First-principles data

BaMgAg2P2O8 in #147
functional: r²SCAN
B0: 101 GPa

PbZn2O3 in #71
functional: optB88-vdW
B0: 129 GPa

AuHg2AlS4 in #121, on the lattice of AgHg2AlS4
functional: HSE06
calculated min. direct gap: 0.954 eV

TiNiSi2 in Pmn21
functional: r²SCAN
density of states N(E) averaged over approximately EF ± 0.2 eV: 0.346 states/eV per atom

TaMoRh8 in #65, -1% biaxial strain in the (001) plane
functional: PET-OMat-S (machine-learned potential)
average volume per atom: 14.5 Å³/atom

URuB4 in #65, +1% uniaxial strain along [001]
functional: MACE-MPA-0 (machine-learned potential)
energy difference ΔE with respect to the unstrained lattice: 1.069 meV/atom
applied uniaxial stress (σ > 0 for tension): 3.523 GPa

indium monobismuthide in #187, +2% uniaxial strain along [0001]
functional: PBEsol
remark: doubtful: the k-mesh, or the interpolation on it, may be too coarse
density of states N(E) averaged over approximately EF ± 0.2 eV: 0.527 states/eV per atom

trirutile magnesium ditantalate, -4.5% biaxial strain in the (001) plane
functional: MACE-MPA-0 (machine-learned potential)
average volume per atom: 11.1 Å³/atom
experiment: unstrained MgTa2O6 (P42/mnm): volume 11.38 Å³/atom (diffraction)

Sn2Pb3Si3 in #38, -0.75% biaxial strain in the (001) plane
functional: HSE06
calculated bandgap: 0.00 eV

Ta3CoNi2Si3 in P3m1
functional: HSE06
remark: doubtful: it includes the strain energy of another functional's geometry
ΔEf: -0.17 eV per atom

MnCo2Tl3 in P4/mmm
functional: HSE06
remark: doubtful
ΔEf: 0.27 eV per atom

TiSi2O6 in #5, +1.2% uniaxial strain along [010]
functional: MACE-MPA-0 (machine-learned potential)
average volume per atom: 15.4 Å³/atom